{"compound": "wurtzite MgTe", "space_group": "P63mc", "method": "r2SCAN", "modulus of rigidity [GPa]": 13, "tensile modulus [GPa]": 35}
{"compound": "tetragonal Co₅FeTi₂", "space_group": "P4/mmm", "method": "r2SCAN", "magnetization M [μB per atom]": 1.05}
{"compound": "tetragonal Ba₂N₂O₅SrTa₂", "space_group": "I4/mmm", "method": "r2SCAN", "mass density [g/cm³]": 7.62, "formation energy ΔEcp relative to the most competing phases [meV atom⁻¹]": 82, "cohesive energy (E_coh) [eV atom⁻¹]": 6.44}
{"compound": "rhombohedral MoS₄Te₂Ti₂", "space_group": "R3̄m", "system": "(0001) slab", "method": "r2SCAN+rVV10", "WF [eV]": 4.97}
{"compound": "trigonal Ga₃O₁₂Sc₂Y₃", "space_group": "P31m", "method": "r2SCAN", "flatness of the minimum-surface-energy crystal shape": 1, "average surface energy γ_avg of the Wulff particle [J/m^2]": 1.19, "formation energy of a 5 nm nanoparticle [eV atom⁻¹]": -3.068}
{"compound": "Ag2MoO4", "space_group": "Pnnm", "system": "(001) surface", "method": "the study of adsorption in HSE06 (starting from r2SCAN+rVV10's structures)", "energy of adsorption of CO from the Heyd–Scuseria–Ernzerhof (HSE06) functional [eV]": -0.42}
{"compound": "CoNi3Pd2", "space_group": "C2/m", "method": "r2SCAN", "bulk modulus B0 [GPa]": 190}
{"compound": "Au2Ti4N3", "space_group": "P-3m1", "method": "PBEsol", "ΔEf [eV atom⁻¹]": -1.42}
{"compound": "α-FeNaO₂", "space_group": "R3̄m", "measured": "saturation moment per atom 1.25 μB (in a saturating field, pulsed-field magnetization to 25 T); FeNaO2 (β, Pna21): ordered moment 4.2 μB (for Fe, 290 K)", "method": "r2SCAN+U", "maximum local magnetic moment [μB]": 4.03, "μ0M [T]": 0.00, "energy of the lowest non-ferromagnetic order relative to the ferromagnetic state [meV per magnetic atom]": -1}
{"compound": "Ag3SF", "space_group": "R3c", "method": "r2SCAN", "magnetization M [μB per atom]": 0.00}
{"compound": "orthorhombic Ac₂O₃", "space_group": "Pnma", "method": "r2SCAN+rVV10", "magnetization M [μB per atom]": 0.00}
{"compound": "triclinic CFeO₆TeTl", "space_group": "P1", "system": "(0 0 1) slab", "method": "r2SCAN+U+rVV10", "surface energy [J/m^2]": 0.35}
{"compound": "orthorhombic Ga₄Ti₃V", "space_group": "Pmma", "method": "r2SCAN", "bulk modulus B0 [GPa]": 122}
{"compound": "monoclinic Al₃SbTe₃", "space_group": "Cm", "method": "HSE06", "theoretical minimum direct band gap [eV]": 1.74, "theoretical electronic band gap Eg with SOC included [eV]": 1.45}
{"compound": "tetragonal Mn₂N₃Ti", "space_group": "P4/mmm", "method": "r2SCAN", "volume [Å³/atom]": 9.4}
{"compound": "monoclinic CsSc₄Se₆", "space_group": "P2/m", "method": "PBEsol", "magnetization M [μB per atom]": 0.00}